## CrMgO6Si2 in C2/c
r2SCAN+U+rVV10 results
formation energy: -2.9 eV per atom

## As2PtRb2 in Pnma
r²SCAN results
formation energy: -0.6 eV per atom

## MnFeTeO6 in Pc
r2SCAN+U results
formation energy: -1.6 eV per atom

## Ca2OsH6 in Fm-3m
r²SCAN results
energy to give off H2: 2.12 eV per molecule
mass that the first step gives off as H2: 2.19 %

## Cl2Zn in Pbcn
r²SCAN results
volume: 20 Å³ per atom
expt.: Cl2Zn (P21/c): volume 25.10 Å³/atom (diffraction)

## O6RbSbTe in Imma
GGA-PBE results
formation energy: -1.3 eV per atom

## Zr2V3Ir in P63/mmc
r²SCAN results
shear modulus: 64 GPa
Young's modulus: 172 GPa

## Mg4Ni3O8 in I4/mmm
r2SCAN+U results
formation energy: -2.2 eV per atom

## AsCaK in P4/nmm
HSE results
net magnetic moment: 0.0 μB per atom

## FeV2SbO8 in Cmmm, gap: own, wavelength: 589, thickness: 500
r2SCAN+U with independent particles and r2SCAN+U's gap, where absorption reaches 1 per μm results
remark: by direct transitions alone, 0.77 eV above the indirect gap
photon energy at which absorption reaches 1 per μm: 1.83 eV

## MnVO4 in P2/c
r²SCAN results
formation energy: -2.3 eV per atom

## Co2MnNPd in P4/mmm
r²SCAN results
formation energy: -0.2 eV per atom

## RbNaCrN2 in P-1
r²SCAN results
net magnetic moment: 0.0 μB per atom

## BiO6Sr2Ta in I4/m
HSE results
calculated least direct gap: 3.72 eV

## LaCuO3 in Im-3
r²SCAN results
volume: 11 Å³ per atom
expt.: LaCuO3 (P4/mmm): volume 11.59 Å³/atom (diffraction)

## BaFeF4 in Cmc21
r2SCAN+U results
volume: 15 Å³ per atom
expt.: volume 15.33 Å³/atom (diffraction)

## BIr3Tm in Pm-3m
GGA-PBE results
density: 16.96 g/cm³
energy above competing phases: -5 meV/atom
states at Fermi level: 0.49 per eV per atom

## F6NaV in Fm-3m
GGA-PBE results
net magnetic moment: 0.0 μB per atom

## CsInO2 in I-42d
r2SCAN+rVV10 results
net magnetic moment: 0.0 μB per atom

## Pb3Mg3(TeO6)(PO4)2 in P321
r2SCAN+rVV10 results
volume: 14 Å³ per atom
expt.: volume 13.88 Å³/atom (296 K, diffraction)

## CuS2Tm in Pnma
r²SCAN results
volume: 20 Å³ per atom
expt.: volume 20.40 Å³/atom (diffraction)

## Cl7FeMn2 in P1
r2SCAN+rVV10 results
calculated least direct gap: 0.50 eV

## BAs in P63mc
r²SCAN results
formation energy: -0.1 eV per atom

## Ba4Bi4NaTl in I222
r2SCAN+rVV10 results
formation energy: -0.9 eV per atom